Computed values

monoclinic Cs2Cu2HfSe4 (P2), C222-ordered, unlike-pair fraction 50% | PBEsol (remark: doubtful: it relaxed to a cell whose proportions differ from the given one's by over 8%) | volume: 27.1 Å³/atom
triclinic C2ClNO (P-1), under 1 GPa | rev-vdW-DF2 | volume: 15.6 Å³/atom
Hf2CoCu3Al2 (P3m1) | HSE06 | volume: 14.9 Å³/atom
monoclinic Cd5S2Te4Zn (Cm), +3% (001) biaxial strain | Stillinger-Weber (force field) | volume: 30.9 Å³/atom
tetragonal GaMg2Zr (I4/mmm) | r²SCAN | volume: 20.4 Å³/atom
tetragonal Br6CdCs2Pd (I4/mmm) | HSE06 | volume: 35.6 Å³/atom
Nb4Co (Ibam) | r²SCAN | volume: 16.8 Å³/atom
rhombohedral CaIrRh3Sr (R3m), +3% (11-20) biaxial strain | r²SCAN | volume: 19.0 Å³/atom
trigonal NiRhRu4 (P3m1), under 5 GPa | r2SCAN+rVV10 | volume: 12.8 Å³/atom
orthorhombic MgS4Ta2 (Pnnm) | SOGGA | volume: 17.3 Å³/atom
trigonal BaK2MnO8V2 (P-3m1), +2% (11-20) biaxial strain | r²SCAN | volume: 15.2 Å³/atom; vs experiment: unstrained BaK2MnO8V2 (P-3m1): volume 15.02 Å³/atom (293 K, diffraction)
Ta4CoCu3Al4 (Amm2) | r²SCAN | volume: 14.2 Å³/atom
hexagonal Pd2Pt7 (P-62m) | EAM (force field) | volume: 15.2 Å³/atom
monoclinic MgGeN2 (magnesium germanium nitride) (Cm) | r²SCAN | volume: 11.8 Å³/atom
tetragonal AgIn6Sn (P4/mmm) | GAM | volume: 26.1 Å³/atom
Cu3In2Sn3 (R-3m) | HSE06 (remark: doubtful: it relaxed to a cell whose proportions differ from the given one's by over 8%) | volume: 20.9 Å³/atom
tetragonal AlAs3Ga2 (I-4m2), +2.4% (001) biaxial strain | LDA | volume: 22.7 Å³/atom
tetragonal Co4In3Mg (P4/mmm) | PET-OMat-S (machine-learned potential) | volume: 14.9 Å³/atom
orthorhombic Cu2O3Sr (Pmmn), under 5 GPa | r²SCAN | volume: 12.6 Å³/atom
tetragonal MnPd (P4/mmm) | PBEsol | volume: 13.9 Å³/atom; vs experiment: volume 14.84 Å³/atom (diffraction)
trigonal NiSc3Zn2 (P-3m1) | vdW-DF2 | volume: 18.6 Å³/atom
orthorhombic Cs2SiZn (Cmcm), -1% (001) biaxial strain | PBEsol | volume: 35.6 Å³/atom
C3Si (Imm2) | LDA | volume: 8.9 Å³/atom
rhombohedral Au2CTi2 (R-3m) | vdW-DF-cx | volume: 14.5 Å³/atom